DFT results

CaZn3O4 in Amm2, (010) surface, 11.8 Å film; HSE06@PBE; ionization energy: 6.7 eV
PtPdSi2 in Pmn21, (100) surface, 3.6 Å film; GGA-PBEsol; surface energy: 1.4 J/m2
hexagonal yttrium(III) oxide in P-3m1, trigonal; MACE-MPA-0 (machine-learned potential); energy of formation: -3.6 eV/atom; vs lab value: Y2O3 (Ia-3): formation enthalpy -1906.7 kJ/mol
CsMnP in P4/nmm, (100) surface, 9.5 Å film; GGA-PBEsol; surface energy: 0.6 J/m2
Sn3Si in Fmm2; r2SCAN meta-GGA; density: 4.855 g/cm³; mean distance to the nearest neighbour: 2.632 Å; lattice constant a: 4.437 Å; lattice constant b: 11.13 Å; lattice constant c: 10.65 Å; mean distance from Si to its 4 nearest neighbours: 2.633 Å
anatase titanium(IV) oxide in I4_1/amd, tetragonal; DFT-LDA; lattice constant a: 3.747 Å; lattice constant c: 9.466 Å; density: 3.991 g/cm³; mean distance to the nearest neighbour: 1.915 Å; shortest distance between two atoms: 1.915 Å; vs lab value: a = 3.776, c = 9.486 Å (anatase), density 3.893 g/cm³ (anatase, 298 K, X-ray diffraction)
Mg2ZnS3 in Immm, orthorhombic; HSE06@PBE; calculated widest gap near the Fermi level: 2.383 eV; calculated gap between filled and empty levels: 2.383 eV
PbCdBr4 in P2/m, monoclinic, neutral Pb monovacancy, 24-atom supercell; rev-vdW-DF2; mean outward shift of the defect site's first shell of neighbours: -0.043 Å; largest shift of a host atom: 0.210 Å
TaIrSi(010) in Pnma, orthorhombic, 3.8 Å thick; GGA-PBE; density of states within about 0.2 eV of the Fermi level: 0.818 states/eV per atom
3R-WS2 in R3m; rev-vdW-DF2; volume: 18 Å³/atom; vs lab value: volume 17.74 Å³/atom (diffraction)
Ca2AsCl in P3m1, trigonal, neutral As monovacancy, 36-atom supercell; GGA-PBEsol; mean outward shift of the defect site's first shell of neighbours: -0.025 Å; largest shift of a host atom: 0.156 Å
Li3Mg5 in Im-3m, cubic; PET-MAD-S 1.6 (machine-learned potential); bulk modulus: 30 GPa